DFT results

Co3 Fe2 Ga1 in P-3m1, +3% (0001) biaxial strain, out-of-plane dimension fixed; DFT-PBEsol; net magnetization: 1.63 μB/atom
Co1 Ge1 La1 in P4/nmm, same cell size and shape as LaCoSi; DFT (LDA); net magnetization: 0.00 μB/atom
Rb2MgMnF6 in P4/mmm, +1.5% biaxial strain in the (001) plane; DSH (remark: not the ground state); net magnetization: 0.50 μB/atom
CuAs2O6 in P-1, -2.4% uniaxial strain along [010]; vdW-DF; net magnetization: 0.11 μB/atom
B2 Co3 Ti1 in P6/mmm; PBEsol+SOC; net magnetization: 0.01 μB/atom
TiAgCo2 in P4/mmm; r2SCAN+SOC (remark: doubtful); net magnetization: 0.24 μB/atom
Ge1 Mn3 in Pm-3n; rev-vdW-DF2 (remark: doubtful); net magnetization: 0.52 μB/atom [lab value: Ge1 Mn3 (D0_22, I4/mmm): saturation moment per atom 0.23 μB (298 K, composition Mn3.4Ge)]
Ba3 Fe1 O9 Ta2 in P-3m1; DFT-PBEsol; net magnetization: 0.27 μB/atom
Co4 Ta1 W4 in I4/mmm, same cell size and shape as TaW<sub>4</sub>Mo<sub>4</sub>; r2SCAN+rVV10; net magnetization: 0.90 μB/atom
CrCdO6I in P312; MS-B86bl; net magnetization: 0.33 μB/atom
Fe6AlSi in P4/mmm; hybrid DFT (HSE06) (remark: doubtful: it relaxed to a cell whose proportions differ from the given one's by over 8%); net magnetization: 2.14 μB/atom [lab value: Fe3Al0.5Si0.5 (alloy, Fm-3m): saturation moment per atom 1.18 μB (spontaneous magnetisation at 300 K, vibrating sample magnetometer)]
ScHf2Fe9 in R-3m, +4.5% biaxial strain in the (0001) plane; DFT (r2SCAN); net magnetization: 1.53 μB/atom
Mo2 Pb2 Se10 V1 in P-3m1; rVV10; net magnetization: 0.07 μB/atom
Mn7Pb in Fm-3m; MS2; net magnetization: 3.40 μB/atom
URhAl in P-62m, +0.75% uniaxial strain along [0001]; PBEsol+SOC; net magnetization: 0.48 μB/atom [lab value: unstrained URhAl (P-62m): saturation moment per atom 0.35 μB (single crystal, 2 K, SQUID magnetometry)]
Se8 Si1 V4 in F-43m; MS-B86bl; net magnetization: 0.60 μB/atom
Ba3NiO4 in R-3c, +1% biaxial strain in the (0001) plane, other dimensions held; HLE16; net magnetization: 0.25 μB/atom
B2 Fe1 in P6/mmm; DFT (LDA); net magnetization: 0.16 μB/atom
CaCuFeGe2 in I-4m2, -2.4% biaxial strain in the (001) plane; DFT-PBEsol (remark: not the ground state); net magnetization: 0.40 μB/atom
FeSbO4 in C2; LC-ωPBE; net magnetization: 0.00 μB/atom
Co2 V3 in P4/mmm; DFT (r2SCAN); net magnetization: 0.69 μB/atom
Ag3 Co1 in Pm-3m; r2SCAN+SOC (remark: doubtful); net magnetization: 0.50 μB/atom
TiMnPd6 in P4/mmm; HSE12s; net magnetization: 0.59 μB/atom
As1 Cr2 Te6 in P-31m; SCAN+rVV10; net magnetization: 0.48 μB/atom
MnRu2PtNi4 in P4/mmm, on the lattice of MnCo2PtNi4; PBEsol+SOC; net magnetization: 0.20 μB/atom
Al2 Fe2 Pt1 Rh1 Ti2 in P-4m2; hybrid DFT (HSE06) (remark: doubtful); net magnetization: 0.12 μB/atom
Ir1 Mn1 Pt6 in I4/mmm, biaxial ε<sub>∥</sub> = +2.4%, (001) plane; DFT (LDA); net magnetization: 0.00 μB/atom
Mn1 Pt7 Si2 in I4/mmm, -2% [001] uniaxial strain; DFT-PBEsol; net magnetization: 0.42 μB/atom
Co1 Fe4 Rh1 in F-43m; DFT-PBEsol; net magnetization: 1.55 μB/atom
LaCoPtSi2 in P4/nmm, spins ferromagnetic; hybrid DFT (HSE06); net magnetization: 0.15 μB/atom
Hf1 Se2 Te2 V1 in P-3m1; rMS-RPBEl; net magnetization: 0.21 μB/atom
Ag2MnWO6 in R3; LAK; net magnetization: 0.30 μB/atom